DFT results

revPBE gives the (110) surface of LaB5P [P4mm] (5.9 Å film) a work function of 3.87 eV. PBE gives a substitutional Pb atom in rhombohedral bismuth (Pb doping level: 6.25%) an a-axis lattice constant of 4.554 angstrom, a cell parameter along the c axis of 12.12 angstrom, a mean dopant–neighbour distance over the 3 closest atoms of 3.137 angstrom and a ΔV/V (per-atom volumes) of -0.730 %. PET-OMAD-S (machine-learned potential) gives trigonal ordered In₀.₅Al₀.₂₅Ga₀.₂₅N [#156] an atomic volume of 13.2 Å³/atom. HSE06 gives trigonal CuAgCl₂(11-20) [#156] (t_film = 7.9 Å) a calculated smallest valence-to-conduction band gap at the same k-point of 2.923 eV. MACE-MPA-0 (machine-learned potential) gives neutral antisite Cu on the Se sublattice in chalcopyrite copper indium diselenide (relative to the pure elements, supercell of 32 atoms) a formation energy of 2.45 eV. SCAN predicts that hexagonal AlHf₄N₃ [#194] has a D(E) averaged from about 0.4 eV below to about 0.4 eV above EF of 0.209 states/eV per atom. PBE predicts that monoclinic AlSc₂YN₄ [#10] has a density of 4.632 g/cc, a mean NN distance of 2.229 angstrom, an a-axis lattice constant of 5.562 angstrom, a length of lattice vector b of 3.207 angstrom, a cell parameter along the c axis of 5.601 angstrom and a β (conventional cell) of 110.0 degrees. vdW-DF-C09 gives a two-dimensional (2D) nanosheet of orthorhombic germanium monosulfide [#62] (thickness 1 layer) (remark: doubtful: it relaxed to a cell whose proportions differ from the given one's by over 8%) an electron affinity χ of 3.36 eV. In the lab, GeS (Pnma) shows an electron affinity of 4.11 eV (photoemission ionisation energy minus band gap). PET-OMat-S+D3(BJ) (machine-learned potential) predicts that trigonal ordered InP₀.₅Sb₀.₅ [#156] has an arithmetic mean of the Voigt and Reuss shear moduli of 20.38 GPa, a VRH-averaged elastic modulus E of 53.71 GPa, an elastic stiffness c11 of 75.57 GPa, an elastic stiffness c12 of 38.00 GPa, an elastic stiffness c13 of 28.36 GPa and an elastic stiffness c33 of 102.6 GPa. PBE0@PBE predicts that a neutral Si-on-Ge antisite in Ge3Si3N8 [R3] (28-atom cell) has a calculated max. energy gap near EF of 5.364 eV and a calculated electronic gap between occupied and empty levels of 5.364 eV. PBE+D3(BJ) gives wurtzite silicon carbide an atomic volume of 10.2 Å³/atom. In the lab, it shows a volume of 10.34 Å³/atom (diffraction). LDA gives the (110) surface of CSi4 [C2/m] (7.1 Å film) a work function of 4.63 eV. PBEsol predicts that rhombohedral ordered Sc₀.₅Al₀.₅N(10-10) [#166] (t_film = 4.4 Å) has a surface formation energy of 2.86 J m-2. PBEsol predicts that monoclinic Ge₂NPO(010) [#9] (t_film = 6.2 Å) has a mean NN distance of 1.913 angstrom, a film thickness t from the outermost nuclear positions of 4.796 angstrom and a smallest interatomic separation of 1.796 angstrom. PET-OMat-S (machine-learned potential) gives a (10-11)-oriented surface of rhombohedral GST124 (GeSb₂Te₄) [#166] (t_film = 7.3 Å) a surface formation energy of 0.16 J m-2. PBE+D3(BJ) predicts that orthorhombic ordered Sn₀.₅Si₀.₅O₂(010) [#65] (t_film = 13.0 Å) has a VBM depth below vacuum of 7.15 eV. PBE gives the (11-20) surface of MgZnSSe [P3m1] (8.1 Å film) a surface formation energy of 0.40 J m-2. PET-OMAD-S (machine-learned potential) predicts that trigonal Ga₂NAs(11-20) [#156] (t_film = 7.1 Å) has a surface formation energy of 0.13 J m-2. HSE06@PBE gives a two-dimensional (2D) nanosheet of rhombohedral Sb₂SSeTe [#160] (3-layer) (remark: doubtful) a VBM depth below vacuum of 4.91 eV. rSCAN gives neutral antisite Al on the In sublattice in tetragonal InAlCdTe₄ [#82] (relative to the pure elements, supercell of 35 atoms) (remark: doubtful: it includes the strain energy of another functional's geometry) a formation energy of -0.25 eV. PET-OMAD-S (machine-learned potential) gives NiAs-type CuSn(10-10) (t_film = 3.5 Å) a surface formation energy of 0.79 J m-2. MACE-MPA-0+D3(BJ) (machine-learned potential) predicts that monoclinic GaIn₂Sb₂As(010) [#8] (t_film = 6.7 Å) has a surface formation energy of 0.62 J m-2. PBE predicts that A-type yttria(11-20) [#164] (t_film = 9.2 Å) has a surface formation energy of 1.39 J m-2. Measurements on Y2O3 (cubic, Ia-3) find a mean surface energy of 1.66 J/m² (surface enthalpy). PBE predicts that monoclinic ordered Sn₀.₅Ge₀.₅O₂(010) [#14] (t_film = 9.4 Å) has a mean NN distance of 1.909 angstrom, a film thickness t from the outermost nuclear positions of 9.094 angstrom and a smallest interatomic separation of 1.823 angstrom. PW91 predicts that a neutral Ti-site vacancy in orthorhombic NbTiSi₄ [#38] (30-atom simulation cell) has a D(E) averaged from about 0.4 eV below to about 0.4 eV above EF of 0.330 states/eV per atom. PET-OMat-S (machine-learned potential) gives an Ag atom occupying a Ru lattice site in tetragonal Al₂RuNb [#119] (1 of 8 replaced) a ΔE_sub of 1.31 eV. PBE predicts that tetragonal CdTi [#129] has a D(E) averaged from about 0.2 eV below to about 0.2 eV above EF of 0.581 states/eV per atom. LDA gives a (010)-oriented surface of orthorhombic hafnium silicate (HfSiO₄) [#65] (t_film = 13.0 Å) an electron affinity χ of 6.12 eV. r2SCAN gives the (010) surface of LuRuB4 [Pbam] (17.1 Å film) a surface formation energy of 3.09 J m-2. PBEsol gives the (001) surface of rock-salt ScN [Fm-3m] (17.9 Å film) a mean NN distance of 2.206 angstrom, a film thickness t from the outermost nuclear positions of 15.56 angstrom and a smallest interatomic separation of 2.165 angstrom. PBE predicts that KBiF6 [P42/mcm] has an atomic volume of 19.1 Å³/atom. In experiments on KBiF6 (P-4c2), the volume is 17.33 Å³/atom (diffraction). PBEsol predicts that Ni2GaAl [Fm-3m] has a calculated bandgap of 0.00 eV.